DFT results

DFT (PBE) gives gallium [Cmce] (under biaxial strain of +1% in the (100) plane) a calculated E_gap of 0.00 eV. In the lab, unstrained Ga (Cmce) shows a band gap of 0 eV (a metal, no gap).
PBEsol+U gives MnSe [R-3m] a calculated E_gap of 1.48 eV. As measured, MnSe (NaCl type, Fm-3m) has a band gap of 2.5 eV.
DFT (PBE) gives SnSi5 [I-4m2] (-3.6% uniaxial strain along [100], other dimensions held) (remark: doubtful: so small a gap may close between the k-points) a calculated E_gap of 0.02 eV.
PBE0@PBE predicts that Ga4AlSb5 [I-4] has a calculated E_gap of 1.53 eV. In experiments on Al0.2Ga0.8Sb (alloy, F-43m), the band gap is 0.94 eV (300 K, cast ingot, p-type 8.6e17 to 2.8e18 cm-3, optical).
DFT (PBE) gives HfSSe [P3m1] (-0.75% [1-100] uniaxial strain) a calculated E_gap of 0.44 eV.
HSE06@PBE predicts that MgZn2O3 [P3m1] (+1.5% biaxial strain in the (10-10) plane) has a calculated E_gap of 2.89 eV. Experimentally, MgZn2O3 (alloy, P63mc) has a band gap of 3.99 eV (film, optical transmission).
HSE06@PBE predicts that ordered AlP0.5Sb0.5 [P3m1] (-1.5% [11-20] uniaxial strain) has a calculated E_gap of 0.86 eV.
DFT (PBEsol) gives ilmenite-type zinc metastannate [R-3] a calculated E_gap of 1.44 eV. In the lab, it shows an optical gap of 3.7 eV (at an unstated temperature, by optical absorption).
DFT (PBE) gives Tl3PBr6 [Fm-3m] (under 0.5 GPa) a calculated E_gap of 0.53 eV.
r²SCAN+D3(BJ)-ATM predicts that potassium trisulfide [Cmc2_1] (under biaxial strain of +3% in the (001) plane) has a calculated E_gap of 1.58 eV.
vdW-DF-cx gives double perovskite FeCrBi2O6 (remark: not the ground state) a calculated E_gap of 0.00 eV. In the lab, FeCrBi2O6 (phase not stated) shows a band gap of 1.5 eV (solar cell absorber, gap depends on Fe/Cr ordering).
PBE0 gives SrTiO3 [P63/mmc] (+3.6% biaxial strain in the (0001) plane) a calculated E_gap of 3.87 eV. When unstrained SrTiO3 (cubic perovskite, Pm-3m) is measured, the band gap is 3.2 eV.
PBEsol+U predicts that VNiLa2O6 [P4/mmm] has a calculated E_gap of 0.00 eV.
DFT (PBEsol) gives Bi3Sb2Te5 [R-3m] (-1% uniaxial strain along [0001]) a calculated E_gap of 0.00 eV.
DFT-LDA predicts that CrBr2 [P-1] (remark: doubtful: the k-points may have missed a band edge, or a crossing of bands) has a calculated E_gap of 0.19 eV.
rev-vdW-DF2 gives MoNbTe4 [P-6m2] (under biaxial strain of +3.6% in the (0001) plane) a calculated E_gap of 0.00 eV.